Calculated properties

[WC] PtV2Si2 in P4/mbm, No. 127 (remark: doubtful: it includes the strain energy of another functional's geometry): heat of formation = -0.6 eV per atom
[PET-MAD-S 1.6+D3(BJ) (machine-learned potential)] wurtz-kesterite CZSiS, -1.5% biaxial strain in the (001) plane: E_strained − E_unstrained = 3.586 meV atom⁻¹, direction-averaged in-plane stress σ_ip (positive for tension) = -2.194 GPa
[RPA@PBEsol] VIr in Pm-3m, No. 221 (remark: doubtful: it includes the strain energy of another functional's geometry): heat of formation = -0.3 eV per atom
[DFT (r2SCAN)] ScIr3B2 in P6/mmm, No. 191: c-axis resistivity–mean free path product = 15.49 10⁻¹⁶ Ω m²
[DFT (LDA)] Cd3HgS3Se in Amm2 (remark: doubtful: the gap is so narrow that the bands may be inverted): electron band mass = 0.03 m0
[MACE-MPA-0 (machine-learned potential)] LiIBr2 in P63/mmc, No. 194 (remark: without LO-TO splitting): maximum zone-center phonon frequency (no LO-TO splitting) = 253 cm-1
[GLLB-SC] magnesite (magnesium carbonate) in R-3c, No. 167, -1.5% biaxial strain in the (0001) plane: hole effective mass (harmonic mean over directions) = 3.592 m0
[DFT (r2SCAN)] La2HfZrN2O4 in C2, No. 5: lowest zone-center optical phonon frequency (negative if imaginary) = 88.58 cm-1, mean clamped-ion dielectric constant = 5.907, zero-frequency electronic refractive index (directional average) = 2.430
[BEEF-vdW] ordered In0.5Al0.5Ge in P4/mmm, No. 123 (remark: doubtful: the cell is unstable against strain in DFT): elastic tensor component C11 = 28.13 GPa, elastic tensor component C12 = 54.02 GPa, elastic tensor component C13 = 28.96 GPa, elastic tensor component C33 = 42.32 GPa, elastic tensor component C44 = 14.75 GPa
[hybrid DFT (HSE06)] YScF6 in Fm-3m: heat of formation = -4.3 eV per atom
[DFT (r2SCAN)] Zr2Cr3Ir in R-3m, No. 166, on the lattice of Zr2V3Ir: lowest zone-center optical phonon frequency (negative if imaginary) = 91.23 cm-1
[DFT (PBEsol)] BaSrMgP2 in Cm, No. 8: K_0 = 44 GPa
[MS-B86bl] AuLi4 in I4/mmm, on the lattice of AuMg4: near-Fermi-level density of states (DOS, window half-width ≈ 0.2 eV) = 0.373 states/eV per atom
[hybrid DFT (HSE06)] Fe2Co3Sn in P-3m1, on the lattice of Fe2Co3Ge: near-Fermi-level density of states (DOS, window half-width ≈ 0.2 eV) = 0.108 states/eV per atom, spin polarization ratio near the Fermi energy = 99.92 %, largest on-site spin moment = 3.323 μ_B
[DFT (r2SCAN)] RbCdYBr5Cl in P1, No. 1, +2% uniaxial strain along [001] (remark: without LO-TO splitting): maximum zone-center phonon frequency (no LO-TO splitting) = 247 cm-1
[DSH+SOC] zinc-blende beryllium selenide, +1% biaxial strain in the (001) plane, other dimensions held: calculated band-gap energy = 3.8 eV; vs expt.: unstrained BeSe (F-43m): band gap = 4.2 eV
[DFT (PBEsol)] Cd2Hg2S3Se in Pmm2: heat of formation = -0.4 eV per atom
[hybrid DFT (HSE06)] RbIn4I5 in I4/m, No. 87, +2.25% biaxial strain in the (001) plane: lowest zone-center optical phonon frequency (negative if imaginary) = 18.87 cm-1
[DFT (r2SCAN)] PbGe in Pmma, No. 51: near-Fermi-level density of states (DOS, window half-width ≈ 0.2 eV) = 0.246 states/eV per atom, Fermi velocity averaged over the Fermi surface = 7.651 10⁵ m/s
[optB86b-vdW] rhombohedral lanthanum iron oxide in R-3c, No. 167: near-Fermi-level density of states (DOS, window half-width ≈ 0.2 eV) = 0.679 states/eV per atom, spin polarization ratio near the Fermi energy = -52.85 %, largest on-site spin moment = 2.978 μ_B; vs expt.: LaFeO3 (orthorhombic perovskite, Pnma): ordered moment = 4.6 μB (for Fe)
[r²SCAN+D3(BJ)-ATM] Zn2OS in Cm, No. 8: calculated direct gap E_g,dir = 1.371 eV
[hybrid DFT (HSE06)] CaZnGa2Al in I-4m2, No. 119, -1.5% biaxial strain in the (001) plane: atomic volume = 19 Å3/atom
[optB86b-vdW] Fr2CuBr5 in P4/mmm: near-Fermi-level density of states (DOS, window half-width ≈ 0.2 eV) = 0.612 states/eV per atom
[hybrid DFT (HSE06)] Ti3HfIn2 in P4/mmm: calculated band-gap energy = 0.0 eV